Computed values

BaMgOS in P6₃mc, hexagonal (on the lattice of BaCdOS) was studied in HSE06, where its calculated band gap equals 4.34 eV.

Sn₂ZnN in P6₃/mmc, hexagonal (on the lattice of Ti2ZnN) was studied in HSE06, where its calculated band gap equals 0.00 eV.

MgHg4STe4 in Imm2 (-3% uniaxial strain along [001], other dimensions held) was studied in WC, where its calculated band gap equals 0.00 eV.

Within HSE06, Ti2PdAg in Fm-3m is found to have a calculated band gap of 0.00 eV.

Within PBEsol, HfTiO in P3m1 (on the lattice of HfZrO) is found to have a calculated band gap of 0.00 eV.

Ga₇N₂P₂As₃ in R3m, rhombohedral was studied in PBE0 (remark: doubtful: the k-points may have missed a band edge, or a crossing of bands), where its calculated band gap equals 0.46 eV.

Within r2SCAN, Mg2ScAg in P4mm is found to have a calculated band gap of 0.00 eV.

CuPtAl2 in Cmmm (on the lattice of IrPtAl2) was studied in vdW-DF, where its calculated band gap equals 0.00 eV.

Within r2SCANh, In3Al3NP5 in P3m1 is found to have a calculated band gap of 0.38 eV.

Within DD-RSH-CAM, Cd2Zn3O5 in Cm (+2.4% uniaxial strain along [100]) is found to have a calculated band gap of 2.42 eV. As measured, Cd0.4Zn0.6O (alloy, wurtzite, P63mc) has an optical gap of 2.95 eV (direct, electrodeposited polycrystalline film, optical transmission).

Na₂SCl₄IBr in I4, tetragonal was studied in SOGGA, where its calculated band gap equals 1.80 eV.

Within HSE06, Ti2ZnAl in I4/mmm is found to have a calculated band gap of 0.00 eV.

Within v2-sregTM, half-Heusler TiIrSb in F4̄3m, cubic (+1.2% uniaxial strain along [110]) is found to have a calculated band gap of 0.92 eV. Experimentally, unstrained TiIrSb (F-43m) has an optical gap of 2.4 eV (diffuse reflectance).

Within TPSSh, Pb₂ZnS₃ in Cmcm, orthorhombic is found to have a calculated band gap of 1.24 eV.

Within DD-r2SCANH+SOC, Li3H3I2ClBr3 in Cm (+1% biaxial strain in the (001) plane, other dimensions held) is found to have a calculated band gap of 6.67 eV.

Within DD-RSH-CAM, TeO₂ in P2₁2₁2₁, orthorhombic is found to have a calculated band gap of 4.88 eV. In experiments on TeO2 (amorphous), the optical gap is 3.44 eV.